{"formula": "ScNiGe (scandium nickel germanide)", "sg": "P-62m, #189", "xc": "SevenNet-0 (machine-learned potential)", "atomic volume [Å^3/atom]": 16}
{"formula": "Tl₂GaAl₂N₅ (thallium gallium aluminum nitride)", "sg": "I-4m2, #119", "xc": "GGA-PBEsol", "atomic volume [Å^3/atom]": 13}
{"formula": "ordered ScSe₀.₅Te₀.₅", "sg": "C2/m, #12", "xc": "HSE12s", "atomic volume [Å^3/atom]": 23}
{"formula": "MgAu2Sn", "sg": "P4/mmm", "xc": "HISS", "atomic volume [Å^3/atom]": 19}
{"formula": "MoCuAl₂ intermetallic", "sg": "P4/mmm, #123", "xc": "PET-OMat-S (machine-learned potential)", "atomic volume [Å^3/atom]": 14}
{"formula": "KMgP (potassium magnesium phosphide)", "sg": "P4/nmm, #129", "xc": "SCAN+rVV10", "atomic volume [Å^3/atom]": 24}
{"formula": "PtRh2", "sg": "P-3m1", "xc": "r2SCAN+rVV10", "atomic volume [Å^3/atom]": 14}
{"formula": "Ni₂As₂O₇", "sg": "C2/m, #12", "case": "at 15 GPa", "xc": "GGA-PBEsol", "atomic volume [Å^3/atom]": 10, "measured": "Ni2As2O7 (P1) at ambient pressure: volume 11.44 Å³/atom (295 K, diffraction)"}
{"formula": "ScInGa₂N₄ (scandium indium gallium nitride)", "sg": "P3m1, #156", "xc": "r²SCAN", "atomic volume [Å^3/atom]": 13}
{"formula": "BaHfP₂O₈", "sg": "C2/m, #12", "case": "-0.75% [001] uniaxial strain", "xc": "PET-OMat-S (machine-learned potential)", "atomic volume [Å^3/atom]": 15}
{"formula": "Nb₄Ru intermetallic", "sg": "R-3m, #166", "xc": "r²SCAN", "atomic volume [Å^3/atom]": 17}
{"formula": "InGa₅ScP₇ (indium gallium scandium phosphide)", "sg": "R3m, #160", "xc": "PET-MAD-S 1.6 (machine-learned potential)", "atomic volume [Å^3/atom]": 22}
{"formula": "SnZrF₆ (tin zirconium fluoride)", "sg": "R-3, #148", "xc": "r2SCAN+D3(BJ)", "atomic volume [Å^3/atom]": 21, "measured": "SnZrF6 (P2/c): volume 13.83 Å³/atom (295 K, diffraction)"}
{"formula": "Mg₅Se₂STe₂", "sg": "Cm, #8", "xc": "GGA-PBEsol", "atomic volume [Å^3/atom]": 28}
{"formula": "Pb₄Cd₂S₃Se₃", "sg": "C2/m, #12", "case": "+0.75% [010] uniaxial strain", "xc": "HSE", "atomic volume [Å^3/atom]": 26}
{"formula": "Hf₂ZrN₂ (hafnium zirconium nitride)", "sg": "R-3m, #166", "xc": "rev-vdW-DF2", "atomic volume [Å^3/atom]": 14}
{"formula": "Ca2SiO4", "sg": "C2/c", "xc": "r²SCAN", "atomic volume [Å^3/atom]": 13, "measured": "Ca2SiO4 (P21/c): volume 12.36 Å³/atom (diffraction)"}
{"formula": "Mg2CdO3", "sg": "Immm", "xc": "MACE-MPA-0 (machine-learned potential)", "atomic volume [Å^3/atom]": 13}
{"formula": "AlGa₃GeO₈", "sg": "Cm, #8", "xc": "MACE-MPA-0+D3(BJ) (machine-learned potential)", "atomic volume [Å^3/atom]": 11}
{"formula": "defect chalcopyrite MnGa₂S₄", "xc": "DFT-LDA", "atomic volume [Å^3/atom]": 20, "measured": "MnGa2S4 (C2/c): volume 20.77 Å³/atom (diffraction)"}
{"formula": "NbGe₂ (niobium germanide)", "sg": "I4/mmm, #139", "xc": "r²SCAN", "atomic volume [Å^3/atom]": 16}
{"formula": "Ba₂SrO₃ (barium strontium oxide)", "sg": "Immm, #71", "xc": "SevenNet-0 (machine-learned potential)", "atomic volume [Å^3/atom]": 21}
{"formula": "Pt2Au3", "sg": "R-3m", "case": "+2% biaxial strain in the (0001) plane", "xc": "HSEsol", "atomic volume [Å^3/atom]": 16}
{"formula": "ordered In₁.₅Al₀.₅Te₃", "sg": "R3, #146", "xc": "MS-PBEl", "atomic volume [Å^3/atom]": 31}
{"formula": "BaSr₃Ni₄Si₄ (barium strontium nickel silicide)", "sg": "I4mm, #107", "case": "at 1 GPa", "xc": "r²SCAN", "atomic volume [Å^3/atom]": 24}
{"formula": "ordered Cs₀.₂K₀.₈Cl", "sg": "Immm, #71", "xc": "r2SCAN+D4", "atomic volume [Å^3/atom]": 33}
{"formula": "ordered Ta₀.₂₅Nb₀.₇₅Mo", "sg": "Pmmm, #47", "xc": "r2SCAN+SOC", "atomic volume [Å^3/atom]": 17}
{"formula": "HfRhIrSn intermetallic", "sg": "F-43m, #216", "xc": "HSE", "atomic volume [Å^3/atom]": 17}
{"formula": "Ba₄N₂FCl", "sg": "R-3m, #166", "xc": "PBEsol0", "atomic volume [Å^3/atom]": 24}
{"formula": "CaPdRuGe₂ (calcium palladium ruthenium germanide)", "sg": "I-4m2, #119", "xc": "rev-vdW-DF2", "atomic volume [Å^3/atom]": 19}
{"formula": "TiGaSi (titanium gallium silicide)", "sg": "Cmcm, #63", "xc": "HISS", "atomic volume [Å^3/atom]": 15}
{"formula": "SrCaPd₂O₆ (strontium calcium palladium oxide)", "sg": "Amm2, #38", "xc": "SevenNet-l3i5+D3(BJ) (machine-learned potential)", "atomic volume [Å^3/atom]": 12}